First-principles data

Compound & Space group & Case & Functional & Remark & Result & measured \\
\hline
LaScGa6 & No. 123 & substitutional zinc on the gallium site (next to 8 Ga, 2 La and 2 Sc), 1 out of 24 & r2SCAN+rVV10 & - & substitutional energy 0.26 eV & - \\
PtAuAl4 & No. 123 & neutral vacancy on the gold sublattice, 24-atom host supercell, chemical potentials taken from the elemental phases & DFT (PBEsol) & - & formation energy 2.92 eV & - \\
MgPtGa3 & No. 107 & - & r2SCAN+SOC & - & DOS within ~0.4 eV of EF 0.317 states/eV per atom & - \\
ferroelectric lithium niobate & No. 161 & substitutional palladium on the lithium site, 1 out of 14 & r2SCAN meta-GGA & - & substitutional energy 5.41 eV & - \\
Cs3IrF6 & C2/m & neutral O interstitial, 30-atom cell & r2SCAN meta-GGA & - & total magnetic moment per cell 2 μ_B & - \\
CeOBiS2 & No. 129 & - & HSE06 hybrid DFT & - & net spin moment 0.15 Bohr magnetons per atom & - \\
Ti10BC5Si4 & No. 10 & - & PET-MAD-S 1.6 (machine-learned potential) & - & volume 12.6 Å³/atom & - \\
HgSbTeI & Cm & In substituting for Hg, 1 in 6 & revTPSS & doubtful: it includes the strain energy of another functional's geometry & substitutional energy 0.49 eV & - \\
Zr3Ti3SiAs2 & No. 189 & - & r2SCAN meta-GGA & - & enthalpy of formation -1.06 eV/atom & - \\
CaGa2Sn & No. 62 & (100) facet, d_slab = 10.7 Å & AM05 & doubtful: it includes the strain energy of another functional's geometry & surface energy σ 0.65 J/m2 & - \\
MgY3Pd2CuAl2 & No. 38 & neutral vacancy on the yttrium sublattice (site 2 of 2), 36-atom simulation cell & r2SCAN+SOC & - & DOS within ~0.4 eV of EF 0.591 states/eV per atom & - \\
HfZrAg & No. 129 & (100) facet, d_slab = 6.2 Å & MACE-MPA-0 (machine-learned potential) & - & surface energy σ 1.54 J/m2 & - \\
PbSn2SSe2 & No. 139 & neutral vacancy on the tin sublattice, 30-atom host supercell, chemical potentials taken from the elemental phases & PET-OMat-S (machine-learned potential) & - & formation energy 0.70 eV & - \\
Co5Ge & No. 65 & - & r2SCAN meta-GGA & - & lattice parameter a 3.603 Å; cell parameter along the b axis 10.45 Å; cell parameter along the c axis 3.610 Å & - \\
ScHfN2 & No. 166 & (11-20) facet, d_slab = 4.8 Å & r2SCAN meta-GGA & - & average nearest-neighbour interatomic distance 2.188 Å; z_max − z_min of the slab's atomic positions 3.074 Å; shortest interatomic distance 2.171 Å & - \\
δ-Sb2Te & - & - & HSE06+D3(BJ) & - & DOS within ~0.4 eV of EF 0.101 states/eV per atom & - \\
magnesium tetraboride (MgB4) & No. 62 & substitutional iron on the boron site (6-fold site), 1 out of 32 & r2SCAN meta-GGA & - & substitutional energy 3.25 eV & - \\
TaWMo2C4 & No. 156 & - & r2SCAN+SOC & doubtful: it includes the strain energy of another functional's geometry & enthalpy of formation -0.24 eV/atom & - \\
InGeS3 & P-31m & sheet, 1 layer & r2SCAN+D3(BJ) & - & computed electronic band gap 2.19 eV & - \\
NiCu4Al2 & R3m & Pd substituting for Cu (site 1 of 4), 25% Pd & r2SCAN meta-GGA & - & DOS within ~0.4 eV of EF 0.430 states/eV per atom & - \\
Ti2Nb3N5 & No. 12 & (001) facet, d_slab = 4.8 Å & DFT (PBEsol) & - & surface energy σ 2.18 J/m2 & - \\
Zn4In4PO9 & R3m & middle pair & r2SCAN+D3(BJ)-ATM & doubtful: the reference from which the result counts may be unsound & E(pair) − E(isolated defects) 2.262 eV & - \\
Rh2PdSn & No. 139 & - & OFR2 & - & DOS within ~0.4 eV of EF 1.114 states/eV per atom & - \\
Sr2PdIn2Sn4 & I4/mmm & La substituting for Sr, 1 in 8 & r2SCAN+SOC & - & DOS within ~0.4 eV of EF 0.466 states/eV per atom & - \\
Zr5TaSi4 & No. 83 & neutral vacancy on the silicon sublattice, 30-atom host supercell, chemical potentials taken from the elemental phases & r2SCAN meta-GGA & - & formation energy 3.67 eV & - \\
ZrMo2 Laves phase & - & substitutional tungsten on the molybdenum site, W doping level: 25% & DFT-LDA & - & DOS within ~0.4 eV of EF 0.614 states/eV per atom & - \\
Zr3S2Se4 & No. 12 & 2D form, 2-layer stack & vdW-DF & - & direction-averaged hole mass mh (harmonic mean) 0.198 m_e & - \\
V2CrCo & No. 123 & - & PET-OMat-S (machine-learned potential) & - & B0 202 GPa & - \\
Ti2Ta2C3 & No. 2 & - & MS-PBEl & - & DOS within ~0.4 eV of EF 0.326 states/eV per atom & - \\
SnW2MoS8 & No. 25 & substitutional tantalum on the tungsten site (site 1 of 2), 1 out of 4 & r2SCAN+D3(BJ)-ATM & - & DOS within ~0.4 eV of EF 0.271 states/eV per atom & - \\
SnSe & P21/m & sheet, 2 layers & HISS & doubtful: the cells may differ in a second way, such as a distortion that only some of them made, so their differences needn't come from the stated change & computed electronic band gap 1.52 eV & SnSe (alpha phase, Pnma): band gap = 1.4 eV (few layers, film, 6 layers, 4.2 K, scanning tunneling spectroscopy) \\
Mg3Y3CuSi2 & P-62m & La substituting for Y, 1 in 9 & r2SCAN+SOC & doubtful: it includes the strain energy of another functional's geometry & substitutional energy 0.33 eV & - \\